First-principles data

1. PBrCl4 [P-43m]: r2SCAN+D4 calculated band-gap energy 2.55 eV
2. Na5NiO4 [Pmmn]: DFT-r2SCAN maximum atomic magnetic moment μ_max 1.86 Bohr magnetons, μ0M 0.00 T, energy of the lowest non-ferromagnetic order relative to the ferromagnetic state -4 meV per magnetic atom
3. O5V2 [Pnma]: r2SCAN+rVV10 shear modulus of elasticity 36 GPa, Young's modulus (Y) 88 GPa
4. Li3Fe3Te2O12 [P1]: r2SCAN+U crystallographic density Dx 4.97 g/cm³, E_hull (compound itself excluded from the hull) 23 meV/atom
5. AgAs2Sm [P4/nmm]: DFT-r2SCAN formation energy per atom -0.89 eV per atom
6. CdCu2SnTe4 [I-42m]: r2SCAN+rVV10 total magnetic moment per atom 0.00 μ_B/atom
7. KAuBr4 [I4/mcm]: DFT-PBE mean atomic volume 36.8 Å³/atom [measured: KAuBr4 (P21/c): volume = 31.79 Å³/atom (293 K, diffraction)]
8. RhBe [P213]: DFT-r2SCAN total magnetic moment per atom 0.00 μ_B/atom
9. KGaH4 [Pnma]: DFT-r2SCAN mean atomic volume 14.8 Å³/atom [measured: volume = 15.26 Å³/atom (diffraction)]
10. ORa [Fm-3m]: r2SCAN+rVV10 formation energy per atom -2.60 eV per atom
11. BeCO3 [Ama2]: DFT-PBE E_hull (compound itself excluded from the hull) -19 meV/atom
12. double perovskite HoO6RuSr2: DFT-PBE (remark: 4f moments left out) maximum atomic magnetic moment μ_max 1.48 Bohr magnetons, μ0M 0.00 T, energy of the lowest non-ferromagnetic order relative to the ferromagnetic state -60 meV per magnetic atom [measured: ordered moment = 6.66 μB (for Ho, at 10 K, by neutron diffraction)]
13. FeGaO4Sr [P2/m]: r2SCAN+U+rVV10 (remark: the magnetic order is undecided) total magnetic moment per atom 0.71 μ_B/atom
14. LiSbSr [Pnma]: DFT-r2SCAN shear modulus of elasticity 28 GPa, Young's modulus (Y) 66 GPa
15. GeMoRu [Pnma], spin-restricted: DFT-r2SCAN formation energy per atom -0.07 eV per atom
16. AcO4Ta [I41/a]: an optimally tuned hybrid (PBE-based, with a spin-orbit correction) calculated band gap indirectness (E_dir − Eg) from the optimally tuned hybrid 0.02 eV
17. Cl2N2TiZr [P21/m]: DFT-HSE06 calculated band-gap energy 2.18 eV
18. KLuS2 [R-3m]: DFT-PBE formation energy per atom -1.86 eV per atom
19. F6HgW [R-3]: DFT-r2SCAN crystallographic density Dx 5.07 g/cm³, E_hull (compound itself excluded from the hull) 53 meV/atom, E_coh 4.19 eV per atom
20. Cs2Te [Fm-3m]: DFT-r2SCAN formation energy per atom -1.24 eV per atom [measured: Cs2Te (Pnma): formation enthalpy = -363 kJ/mol (at 298.15 K, by solution calorimetry)]
21. Cr2SiB2 [P63/mmc]: DFT-r2SCAN shear modulus of elasticity 131 GPa, Young's modulus (Y) 326 GPa
22. BFeIr2 [Pnma]: DFT-r2SCAN mean atomic volume 11.8 Å³/atom
23. Na9Fe3S8 [Cm]: DFT-r2SCAN maximum atomic magnetic moment μ_max 3.44 Bohr magnetons, μ0M 0.00 T, energy of the lowest non-ferromagnetic order relative to the ferromagnetic state -10 meV per magnetic atom
24. Cs2NaInH6 [Fm-3m], gap: G0W0, wavelength: 589, thickness: 500: r2SCAN with independent particles and G0W0's gap difference in optical absorption threshold between polarizations 0.00 eV, absorption coefficient at 589 nm 0.00 per μm, high-frequency dielectric constant ε∞ in the independent-particle approximation 3.30, Vd 27.7
25. SiBPO6 [P1]: DFT-PBE crystallographic density Dx 2.79 g/cm³, E_coh 6.06 eV per atom
26. HgN4P2 [I-4]: r2SCAN+rVV10 crystallographic density Dx 6.40 g/cm³, E_hull (compound itself excluded from the hull) 79 meV/atom, E_coh 4.14 eV per atom
27. BeNi8Si4Th [I4/mcm]: DFT-r2SCAN total magnetic moment per atom 0.00 μ_B/atom
28. B2F2O3Pb [P3]: r2SCAN+rVV10 total magnetic moment per atom 0.00 μ_B/atom
29. AlF4In [P4/mbm]: r2SCAN+rVV10 total magnetic moment per atom 0.00 μ_B/atom
30. AsAuBa2F2 [P63/mmc]: DFT-HSE06 calculated direct gap Eg^dir 0.08 eV, crystallographic density Dx 6.76 g/cm³, E_hull (compound itself excluded from the hull) 52 meV/atom
31. CLu2N2O2 [P-3m1]: DFT-r2SCAN mean atomic volume 13.2 Å³/atom
32. AlRe2 [I4/mmm]: DFT-r2SCAN formation energy per atom -0.31 eV per atom